## Sr2CrN3 (P-1, no. 2)
CHGNet 0.3.0 (machine-learned potential) results
cell volume per atom: 16.0 A^3/atom
experimental value: volume 15.60 Å³/atom (173 K, diffraction)

## Hf4Zr3ScAl12 (P1, no. 1)
DFT (PBEsol) results
cell volume per atom: 18.1 A^3/atom

## Sr4IrRuO8 (Cmmm, no. 65)
DFT (r2SCAN) results
cell volume per atom: 13.8 A^3/atom

## NbCo2 (Cmcm, no. 63)
DFT (r2SCAN) results
remark: doubtful
cell volume per atom: 13.1 A^3/atom
experimental value: NbCo2 (Fd-3m): volume 12.95 Å³/atom (diffraction)

## Mg2Er (P6_3/mmc, no. 194)
PET-OMat-S (machine-learned potential) results
cell volume per atom: 25.4 A^3/atom
experimental value: volume 25.20 Å³/atom (diffraction)

## Al2Cu (P2_1/m, no. 11)
EAM (force field) results
cell volume per atom: 13.7 A^3/atom
experimental value: Al2Cu (I4/mcm): volume 14.96 Å³/atom (diffraction)

## Cd2OTe (I-42d)
MACE-MPA-0 (machine-learned potential) results
cell volume per atom: 24.5 A^3/atom

## Y3BiO4Se2 (Amm2, no. 38)
DFT (r2SCAN) results
cell volume per atom: 17.8 A^3/atom

## Sc5BiSb3Te (Cmcm, no. 63)
PET-OMat-S (machine-learned potential) results
cell volume per atom: 25.9 A^3/atom

## Ca8Bi3AsO2 (Amm2, no. 38)
DFT (PBEsol) results
cell volume per atom: 25.1 A^3/atom

## SrPbHf2O6 (Cm, no. 8)
DFT (LDA) results
cell volume per atom: 14.6 A^3/atom

## TiTaNb2N4 (P4mm, no. 99)
PET-OMat-S (machine-learned potential) results
cell volume per atom: 10.7 A^3/atom

## Cs3Rb2AuSb2 (R-3m, no. 166)
hybrid DFT (HSE06) results
cell volume per atom: 44.0 A^3/atom

## CuZn2P2O8 (P-1)
SevenNet-0 (machine-learned potential) results
cell volume per atom: 11.7 A^3/atom

## CsHgFCl2 (P2_1/m, no. 11)
DFT (PBEsol) results
cell volume per atom: 27.6 A^3/atom

## CsAuSe2S (C2/c, no. 15)
DFT (PBEsol) results
cell volume per atom: 29.7 A^3/atom